Computed values

MgIr<sub>3</sub>B (#166) / DFT-r2SCAN / wavelength (dip in reflectance) 540 nm / reflectance (dip in reflectance) 50 %
Rh2CuAl3 (P4/mmm) / DFT-r2SCAN / elastic constant (C11) 303 GPa / elastic constant (C12) 126 GPa / elastic constant (C13) 136 GPa / elastic constant (C33) 262 GPa / elastic constant (C44) 121 GPa / elastic constant (C66) 116 GPa
RbCrI<sub>3</sub> (#15) / DFT-HSE06 / calculated least direct gap 2.42 eV / calculated band gap with spin-orbit coupling 2.30 eV
NbRh<sub>5</sub>Si (#123) / DFT-r2SCAN / mean Bader charge (Nb) 1.51 e / mean Bader charge (Rh) -0.49 e / mean Bader charge (Si) 0.96 e
LaTi<sub>2</sub>Ga<sub>4</sub> (#139) / DFT-r2SCAN / electrons per atom (filled shells, Ga 4s) 1.1 / band centre from the Fermi level (filled shells, Ga 4s) -6.68 eV / electrons per atom (filled shells, Ga 4p) 2.2 / band centre from the Fermi level (filled shells, Ga 4p) -3.05 eV
ScRhSn<sub>2</sub> (#63) / DFT-r2SCAN / elastic constant (C11) 176 GPa / elastic constant (C12) 60.0 GPa / elastic constant (C13) 111 GPa / elastic constant (C22) 151 GPa / elastic constant (C23) 85.1 GPa / elastic constant (C33) 131 GPa
Sc<sub>3</sub>As (#62) / DFT-r2SCAN / permittivity at 633 nm (ε1) -0.01 / permittivity at 633 nm (ε2) 15
C<sub>6</sub>H<sub>11</sub>Cl<sub>2</sub>N<sub>3</sub>O<sub>10</sub> (#2) / r²SCAN+rVV10 / volume 9.7 Å³/atom; vs expt.: volume 10.13 Å³/atom (115 K, diffraction)
FeSn2F6 (P21/c) / r²SCAN+U / electrons per atom (filled shells, F 2p) 5.7 / band centre from the valence band top (filled shells, F 2p) -5.18 eV
Na<sub>3</sub>Mg<sub>2</sub>H<sub>7</sub> (#139) / DFT-r2SCAN / volume 11.8 Å³/atom
Ca3Ag2In7 (R-3m) / DFT-r2SCAN / states at the Fermi level per eV per atom of its element (Ca 3d) 0.37 / states at the Fermi level per eV per atom of its element (Ag 4d) 0.037 / states at the Fermi level per eV per atom of its element (In 5s) 0.070 / states at the Fermi level per eV per atom of its element (In 5p) 0.33
WMo<sub>3</sub>Te<sub>4</sub>Se<sub>4</sub> (#156) / r²SCAN+rVV10 / mean Bader charge (W) 1.21 e / mean Bader charge (Mo) 0.79 e / mean Bader charge (Te) -0.31 e / mean Bader charge (Se) -0.58 e